DFT results

crystal & symmetry & case & theory & volume per atom [A^3/atom] & expt. \\
\hline
trigonal HgZnSSe & P3m1, trigonal & - & LDA & 23.2 & - \\
orthorhombic RbO & Immm, orthorhombic & - & r²SCAN & 22.2 & - \\
trigonal MgHgO$_2$ & P3m1, trigonal & - & GGA-PBEsol & 14.3 & - \\
PbCdSe2 & P4/mmm & - & LAK & 28.0 & - \\
monoclinic PtNi$_3$ & C2/m, monoclinic & uniaxial strain ε = +1% along [001] & GGA-PBE & 12.3 & - \\
MgSiP2 & P3m1 & - & GGA-PBE & 21.7 & MgSiP2 (I-42d): volume 20.65 Å³/atom (diffraction) \\
monoclinic MnPS$_3$ & C2/m, monoclinic & +1.6% (001) biaxial strain & rev-vdW-DF2 & 20.4 & - \\
rhombohedral SnSi$_6$ & R3m, rhombohedral & - & GFN1-xTB (tight binding) & 23.3 & - \\